PBEsol gives Cs2LiCrF6 (P-3m1) an elastic constant C44 of 4.98 GPa, a Poisson's ratio (Hill average) of 0.325, a longitudinal speed of sound in a polycrystal of 3.090 km/s, a transverse speed of sound in a polycrystal of 1.573 km/s and an elastic Debye temperature of 205.4 K. DD-r2SCANH gives KAlO2 (P63/mmc) a calculated smallest direct gap of 8.104 eV. rev-vdW-DF2 gives ordered TiBr$_{1.5}$Cl$_{0.5}$I (No. 6) (shear strain of +4.5% between the [001] and [010] directions) a calculated band gap of 0.00 eV. PBEsol gives Ca3BeN2O (P4/mmm) a lowest optical phonon at the zone centre (negative if imaginary) of 126.0 cm⁻¹. SG4 predicts that BaAuSn (No. 47) has a calculated band gap of 0.00 eV. r2SCAN gives HfTaNbWC4 (Cm) (-1.5% uniaxial strain along [001]) a lattice constant a of 10.53 Å, a lattice constant b of 3.175 Å, a lattice constant c of 5.404 Å, a density of 12.76 g/cm³, a mean distance to the nearest neighbour of 2.200 Å and a shortest distance from Ta to its first shell of neighbours of 2.194 Å. GW (G0W0 from PBE) gives WC-type MoC a density of states within about 0.2 eV of the Fermi level of 0.190 states/eV per atom and a mean Fermi velocity of 5.431 10⁵ m/s. mBEEF gives BaMn$_2$NP (No. 63) (at p = 2.5 GPa) (remark: not the ground state; doubtful: the result may owe much to the strain of another method's geometry) a largest spin moment on one atom of 2.497 μB. PBEsol+DMFT gives PrRhNiGeSb (P4/nmm) (on the lattice of PrRhNiSnSb) (remark: 4f levels left out) a calculated band gap of 0.00 eV. HISS gives Ti$_2$FeCu (No. 123) a density of states within about 0.2 eV of the Fermi level of 0.574 states/eV per atom and a mean Fermi velocity of 2.891 10⁵ m/s. PBEsol gives TiW$_2$NiSi$_4$ (No. 6) (-1.2% uniaxial strain parallel to [010]) a density of states within about 0.2 eV of the Fermi level of 0.656 states/eV per atom, an energy relative to the unstrained cell of 0.389 meV/atom and a uniaxial stress, positive in tension of -0.984 GPa. r2SCAN gives Fr$_4$CdP$_2$ (No. 166) a volume of 47.9 Å³ per atom. r2SCAN predicts that Zr$_2$N$_2$O (No. 12) ((100) biaxial strain, ε = +1%) has a lattice constant a of 13.53 Å, a lattice constant b of 3.331 Å, a lattice constant c of 8.320 Å, a density of 6.118 g/cm³, a mean distance to the nearest neighbour of 2.147 Å and a shortest distance from O to its first shell of neighbours of 2.210 Å. HSE06 predicts that CoIn2 (Fm-3m) (on the lattice of PdIn2) has a calculated band gap of 0.00 eV. MEAM (force field) gives VPd$_3$ (No. 221) a longitudinal speed of sound in a polycrystal of 5.380 km/s, a transverse speed of sound in a polycrystal of 2.463 km/s and an elastic Debye temperature of 339.1 K. Experimentally, VPd3 (I4/mmm) has a longitudinal speed of sound of 5.14 km/s (by ultrasonic measurement, on a polycrystal) and a transverse speed of sound of 2.66 km/s (by ultrasonic measurement, on a polycrystal). SevenNet-0 (machine-learned potential) predicts that Co$_5$NiCu (No. 107) has an elastic constant C44 of 69.13 GPa, a Poisson's ratio (Hill average) of 0.374, a longitudinal speed of sound in a polycrystal of 5.495 km/s, a transverse speed of sound in a polycrystal of 2.462 km/s and an elastic Debye temperature of 370.6 K.